LDA run on pyrite-type lead(IV) oxide finished: minimum optical phonon frequency ω_min at the Γ point (imaginary modes negative) = -43.21 cm-1
HISS run on orthorhombic SrZrO₃ (SZO) (Pnma), +2% (001) biaxial strain finished: calculated band gap Eg = 5.96 eV
r²SCAN+D4 run on tetragonal BaGaAlS₄ (P4/nbm) finished: V/N = 25.5 A^3/atom
r²SCAN run on SiC (Cm), at 3 GPa (remark: without LO-TO splitting) finished: highest phonon wavenumber at q = 0 (without LO–TO splitting) = 1052 cm-1; vs observed: SiC (3-layer polytype, F-43m) at ambient pressure: highest zone-centre phonon = 795 cm⁻¹ (Raman)